Computed values

Task: estimate the r²SCAN result for the (110) surface of AuIn6Bi2 (P2/m) (7.6 Å film).
Answer: nearest-neighbor distance averaged over all atoms 2.886 Å, z_max − z_min of the slab's atomic positions 5.883 Å and min. internuclear distance 2.798 Å

Q: What does LAK give for monoclinic W6Si3CN2 (P2) (remark: doubtful: it includes the strain energy of another functional's geometry)?
A: The formation energy is 0.12 eV atom⁻¹.

Task: estimate the GAM result for delafossite CuInO2 (R-3m).
Answer: theoretical widest gap in the density of states around E_F 0.356 eV and theoretical ε(lowest unoccupied) − ε(highest occupied) 0.356 eV

Task: estimate the PBEsol result for Cd_Nb (4-fold site) in tetragonal Nb3Si2 (P4/mbm) (1 in every 18 substituted).
Answer: electronic DOS in a window of about ±0.4 eV centered on the Fermi energy 0.510 states/eV per atom

Task: estimate the PBEsol result for triclinic Na2BSO4F3 (P-1).
Answer: theoretical widest gap in the density of states around E_F 5.893 eV and theoretical ε(lowest unoccupied) − ε(highest occupied) 5.893 eV

Task: estimate the SCAN result for cubic ScZr3O (Pm-3m).
Answer: electronic DOS in a window of about ±0.4 eV centered on the Fermi energy 0.924 states/eV per atom

Q: What does PET-OMAD-S (machine-learned potential) give for the (10-10) facet of hexagonal Sc2HfZn6 (P6/mmm) (12.9 Å thick layer)?
A: The γ_surf is 1.56 J/m^2.

Task: estimate the r²SCAN result for Cs2SeO3 (P-3m1) (remark: doubtful).
Answer: harmonic average of the effective mass of holes over crystal directions 2.757 m_0

Task: estimate the PBEsol result for a neutral I interstitial in RaAlO6I (P312) (27-atom cell, from the pure elements) (remark: doubtful: the cell's symmetry or starting geometry may have kept it from a lower structure).
Answer: formation enthalpy 3.54 eV

Q: What does HSE06 give for Hf5Mo5Ge6 (P321)?
A: The electronic DOS in a window of about ±0.4 eV centered on the Fermi energy is 0.473 states/eV per atom.

Q: What does r²SCAN give for a neutral Ti-on-Co antisite in Ti2CoAl (I4/mmm) (32-atom cell) (remark: doubtful)?
A: The average nearest-neighbor outward relaxation at the defect site is 0.090 Å and the maximum atomic displacement in the host lattice is 0.101 Å.

Q: What does HSE06 give for orthorhombic YTaN2O (Pmc21)?
A: The theoretical bandgap energy is 2.42 eV.
Experimentally, YTaN2O (alloy, Pnma) has a band gap of 2.1 eV (diffuse reflectance).

Task: estimate the HSE06 result for cubic Lu4PtCd (F-43m).
Answer: theoretical ε(lowest unoccupied) − ε(highest occupied) 0.000 eV

Task: estimate the HSE06 result for Sb_P× (site 1 of 3) in trigonal GaAlPSb (P3m1) (relative to the pure elements, supercell of 48 atoms) (remark: doubtful: it includes the strain energy of another functional's geometry).
Answer: formation enthalpy 0.47 eV

Task: estimate the PET-OMAD-S (machine-learned potential) result for HfTiW2As4 (Cm).
Answer: isotropic aggregate V_S 2.729 km/s and elastic-constant Debye temperature T_D 351.4 K

Q: What does MACE-MPA-0 (machine-learned potential) give for the (100) surface of BaAg2Al2 (I4/mmm) (4.4 Å film)?
A: The γ_surf is 0.67 J/m^2.

Q: What does HSE06 give for La2Ru2Ir2AsP3 (C2)?
A: The volume per atom is 18.0 Å³/atom.

Task: estimate the HSE06 result for the (010) facet of orthorhombic MnSnSb2O8 (Cmmm) (10.2 Å thick layer) (remark: not the ground state).
Answer: maximum local spin moment 4.375 μB

Task: estimate the r²SCAN result for Ta3NbW3 (Amm2).
Answer: volume per atom 17.0 Å³/atom

Q: What does HSE06 give for the (100) surface of TaWN (P4/nmm) (6.1 Å film)?
A: The theoretical bandgap energy is 0.00 eV.

Task: estimate the r²SCAN result for a sheet of TiSn3S8 (P2/m) (2 layers).
Answer: ionization potential 6.75 eV

Q: What does HISS give for a neutral Pt-on-Si antisite in Zr2PtSi2 (Immm) (35-atom cell)?
A: The electronic DOS in a window of about ±0.4 eV centered on the Fermi energy is 0.394 states/eV per atom.

Q: What does r²SCAN give for Pd_Ni (site 2 of 3) in orthorhombic CoNi5 (Cmmm) (1 in every 30 substituted)?
A: The electronic DOS in a window of about ±0.4 eV centered on the Fermi energy is 1.046 states/eV per atom, the spin polarization near the Fermi level is -74.71 %, the net spin magnetic moment per cell is 33.31 μB and the maximum local spin moment is 2.025 μB.

Q: What does rev-vdW-DF2 give for monoclinic ordered Sb2Se1.5Te1.5 (Cm)?
A: The volume per atom is 29.7 Å³/atom.

Task: estimate the r2SCAN+D4 result for the (110) facet of monoclinic Ba8ZnGa2 (C2/m) (11.0 Å thick layer).
Answer: electronic DOS in a window of about ±0.2 eV centered on the Fermi energy 1.013 states/eV per atom

Q: What does LDA give for monoclinic V2CrS6 (C2/m)?
A: The magnetization M is 0.17 μB per atom.

Task: estimate the MVS result for hexagonal Zr3Ru3Ge2Si (P-62m).
Answer: electronic DOS in a window of about ±0.4 eV centered on the Fermi energy 0.450 states/eV per atom

Q: What does HLE17 give for the (11-20) surface of CsHSe (R3m) (14.0 Å film)?
A: The electron affinity (EA) is 1.77 eV.

Task: estimate the SCAN+rVV10 result for Se_Sb× (site 2 of 3) in triclinic ScSb3Se6 (P1) (relative to the pure elements, supercell of 30 atoms) (remark: doubtful: it includes the strain energy of another functional's geometry).
Answer: formation enthalpy 1.62 eV

Q: What does PBEsol give for orthorhombic SrZnGa (Imm2)?
A: The electronic DOS in a window of about ±0.2 eV centered on the Fermi energy is 0.470 states/eV per atom.

Q: What does HSE06 give for monoclinic Sn3PtS7Se (Cm)?
A: The theoretical widest gap in the density of states around E_F is 1.703 eV and the theoretical ε(lowest unoccupied) − ε(highest occupied) is 1.703 eV.

Q: What does r²SCAN give for monoclinic Ni5Co3Cu3 (Cm)?
A: The theoretical bandgap energy is 0.00 eV.